DFT results

PBEsol+DMFT run on Ni4Zn, (110) film, about 12 Å thick ({210} on the underlying cubic axes), with Co for the outermost Ni finished: calculated band gap = 0.00 eV
hybrid DFT (HSE06) run on BiKSSe(11-20) surface (R3m, No. 160), 8.3-Å-thick slab finished: calculated band gap = 2.61 eV
vdW-DF run on CoMnVSi (F-43m, No. 216) finished: calculated band gap = 0.00 eV
HSE12s run on Al3NiY3Ge2(10-10) surface (P-62m, No. 189), 6.0-Å-thick slab finished: calculated band gap = 0.00 eV
HISS run on InPtY2(110) surface (P4/mmm, No. 123), 10.0-Å-thick slab finished: calculated band gap = 0.00 eV
r²SCAN+SOC run on MoVC(11-20) surface (P3m1, No. 156), 5.9-Å-thick slab finished: calculated band gap = 0.00 eV [experiment: bulk MoVC (hexagonal): band gap = 0 eV (a metal, no gap)]
hybrid DFT (HSE06) run on HfBaSe3(001) surface (Cmcm, No. 63), 7.8-Å-thick slab finished: calculated band gap = 1.89 eV
hybrid DFT (HSE06) run on palladium sulfide(101) surface (P42/mmc, No. 131), 12.1-Å-thick slab finished: calculated band gap = 1.12 eV [experiment: bulk PdS (P42/m): optical gap = 1.6 eV (at an unstated temperature)]